r²SCAN+U predicts that ScVO4 in No. 13 has a shear modulus of 48 GPa and a Young's modulus of 130 GPa.

r2SCAN predicts that C49 TiSi2 in Cmcm has a shear modulus of 116 GPa and a Young's modulus of 270 GPa. In the lab, TiSi2 (C49, Cmcm) shows a Young's modulus of 142 GPa (film, wafer curvature). In the lab, TiSi2 (Fddd) shows a shear modulus of 116.9 GPa (single crystal, Hill average of Nakamura's measured elastic constants).

r2SCAN predicts that Ti3TaGa2N2 in No. 156 has a shear modulus of 115 GPa and a Young's modulus of 286 GPa.

r2SCAN predicts that Y3Fe2Si3 in No. 63 has a shear modulus of 69 GPa and a Young's modulus of 165 GPa.

r²SCAN+rVV10 gives TiTeS in P3m1 a shear modulus of 22 GPa and a Young's modulus of 53 GPa.

r2SCAN gives BaCuTe2 in No. 129 a shear modulus of 14 GPa and a Young's modulus of 38 GPa.

r²SCAN+rVV10 gives C14 Laves phase YRe2 a shear modulus of 57 GPa and a Young's modulus of 156 GPa.

r2SCAN predicts that FeAl5 in I4/mcm has a shear modulus of 54 GPa and a Young's modulus of 136 GPa.

r2SCAN gives Hf5TaN6 in No. 12 a shear modulus of 155 GPa and a Young's modulus of 394 GPa.

r²SCAN+rVV10 gives In3BiSe in No. 11 a shear modulus of 16 GPa and a Young's modulus of 39 GPa.

LDA gives Zr6P2O in C2/m a shear modulus of 76 GPa and a Young's modulus of 198 GPa.

r²SCAN+rVV10 predicts that Ti5N2 in No. 15 has a shear modulus of 98 GPa and a Young's modulus of 250 GPa.

PBEsol predicts that Fe4AlSi3 in P4/mmm has a shear modulus of 153 GPa and a Young's modulus of 381 GPa.

r²SCAN+rVV10 predicts that NaInCl4 in No. 12 has a shear modulus of 9 GPa and a Young's modulus of 24 GPa.

r2SCAN gives Ti4MoCo in P3m1 a shear modulus of 40 GPa and a Young's modulus of 109 GPa.

PBEsol gives Ta5Ru6Rh in Immm a shear modulus of 101 GPa and a Young's modulus of 271 GPa.

r²SCAN+rVV10 predicts that Bi3SbS6 in No. 11 has a shear modulus of 12 GPa and a Young's modulus of 31 GPa.

r2SCAN gives Sr2NiGa in Amm2 a shear modulus of 13 GPa and a Young's modulus of 35 GPa.

r2SCAN predicts that Y6SnS4 in No. 63 has a shear modulus of 42 GPa and a Young's modulus of 108 GPa.

r2SCAN predicts that HfRh3Ge2 in P63/mmc has a shear modulus of 76 GPa and a Young's modulus of 204 GPa.

r²SCAN+U predicts that ZnFeCrO4 in Imma has a shear modulus of 77 GPa and a Young's modulus of 203 GPa.

r2SCAN predicts that CaPbO3 in No. 2 has a shear modulus of 49 GPa and a Young's modulus of 126 GPa.

r2SCAN gives hexagonal WC in P-6m2 a shear modulus of 296 GPa and a Young's modulus of 715 GPa. Experimentally, WC (P-6m2) has a shear modulus of 270 GPa (298 K) and a Young's modulus of 696 GPa (simple hexagonal).

r2SCAN gives LiBiO3 in No. 56 a shear modulus of 57 GPa and a Young's modulus of 143 GPa.